First-principles data

compound	space group	system	method	remark	calculated band gap [eV]	measured
HgZn4Se2Te3	No. 160	-	r2SCAN	-	0.2	-
CuAgGa4As2Te4	No. 21	-	HSEsol	-	0.6	-
intermetallic MoRuCu	No. 107	-	r²SCAN+SOC	-	0.0	-
LaLuO3	R-3c	-	HSE06	-	5.7	LaLuO3 (Pnma): optical gap 5.6 eV (at an unstated temperature, on a single crystal)
TaCr3S8	R-3m	spins 120° order	HSE06	-	0.0	-
Pt2B (platinum boride)	No. 123	-	revTPSS	-	0.0	-
intermetallic LaPt4CuGa2	No. 12	+1.5% biaxial (001) strain at constant perpendicular cell length	r2SCAN	-	0.0	-
Ti4Si3O	No. 65	-	HSE12s	-	0.0	-
B6O	R-3m	-	r²SCAN0	-	3.6	-
Ge3SnC4	Pm	-	HSE06	-	0.0	-
C6H6N4O2	No. 2	biaxial ε_∥ = +1%, (100) plane	HISS	-	4.6	-
ZnSe	P63/mmc	-	sX-LDA	-	0.8	ZnSe (F-43m): band gap 2.67 eV (300 K, direct)
Ba4SbAsBr2	No. 119	with the lattice vectors of Sr4SbAsBr2	r2SCAN	-	0.4	-
MgPd4O8	R-3m	-	HISS+SOC	doubtful	1.8	-
In2Al3P4Sb	No. 44	-	DD-r²SCANH	-	1.8	-
Cd2Hg3S2Te3	No. 44	P = 3 GPa	r2SCAN	-	0.0	-
intermetallic La2AgAuSn4	No. 38	-	PBEsol	-	0.0	-
C5H4N2O3S2	No. 2	P = 2 GPa	HSE06+D3	-	3.0	-
Ti5Ga	Cmmm	on the lattice of Ti5Sn	LDA	-	0.0	-
ZnLuAlSe4 (zinc lutetium aluminum selenide)	No. 82	P = 2 GPa	HSEsol	-	2.7	-
ZnCN2	No. 166	-	HSE06	-	3.4	ZnCN2 (I-42d): band gap 4.32 eV (indirect gap)
ordered Sn0.5Si0.5N	No. 46	P = 5 GPa	evGW0@PBEsol	-	0.9	-
C6H8N2O3	No. 15	P = 6 GPa	rev-vdW-DF2	-	2.8	-
Ta2Co5NiAl4	I4/mmm	-	OFR2	-	0.0	-